Q: What does DFT-LDA give for VSnS4 [No. 10] (remark: not the ground state; doubtful: it includes the strain energy of another functional's geometry)?
A: The E_f is -0.69 eV per atom.

Task: estimate the DFT (PBEsol) result for Ta2NbGe3Si3 [No. 5] (+0.5% uniaxial strain along [100]).
Answer: cell volume per atom 15.1 Å³/atom

Task: estimate the MACE-MPA-0 (machine-learned potential) result for Y2GeHfO7 [Cm].
Answer: VRH shear modulus G 35.90 GPa, Hill-averaged Young's modulus 97.15 GPa, polycrystalline Poisson's ratio ν (Hill average) 0.353, longitudinal wave speed c_L in a polycrystal 5.482 km s⁻¹, v_t (polycrystal) 2.614 km s⁻¹ and Debye temperature (elastic) 350.8 K

Task: estimate the PBEsol+D3(BJ) result for a nanosheet of BiSb3Te6.
Answer: CBM effective mass 0.09 mₑ

Q: What does PET-OMAD-S (machine-learned potential) give for Ge5Si11 [No. 6] (-2% biaxial strain in the (010) plane)?
A: The cell volume per atom is 20.2 Å³/atom.

Q: What does PET-OMat-S (machine-learned potential) give for AlC2N [Pmm2]?
A: The min. optical phonon freq. at Γ (imag. as negative) is -560.6 cm^-1.

Q: What does DFT-LDA give for In2Ga3N5 [No. 5] (-3% uniaxial strain along [010])?
A: The CBM effective mass is 0.08 mₑ.

Q: What does DFT (r2SCAN) give for MgCdZnO3 [No. 8] (+1.5% biaxial strain in the (001) plane, other dimensions held)?
A: The strain energy per atom is 4.629 meV/atom and the average in-plane stress (tensile positive) is 3.816 GPa.

Measurements on unstrained PbS0.5Se0.5 (alloy, Fm-3m) find a band gap of 0.33 eV (300 K).
Q: What does hybrid DFT (HSE06) give for Pb2SSe [No. 166] (-1.5% uniaxial strain along [1-100], other dimensions held)?
A: The calculated band gap E_g is 0.79 eV.

Task: estimate the DFT (PBE) result for PbRuAs2 [R3m] (at 4 GPa).
Answer: calculated band gap E_g 0.00 eV

In the lab, Lu2Si2O7 (C2/m) shows an optical gap of 7.15 eV (10 K, exciton peak in synchrotron VUV luminescence excitation).
Q: What does hybrid DFT (HSE06) give for lutetium disilicate [No. 227]?
A: The calculated band gap E_g is 7.02 eV.

Q: What does DFT (PBEsol) give for Sr2Hg4CdIn [No. 166] (+0.8% uniaxial strain along [1-100])?
A: The a-axis length is 5.248 Å, the lattice constant c is 25.67 Å, the calculated density is 9.859 g/cc, the average nearest-neighbour interatomic distance is 3.175 Å, the smallest first-neighbour distance of indium is 3.209 Å and the largest In–ligand distance in the first coordination shell is 3.712 Å.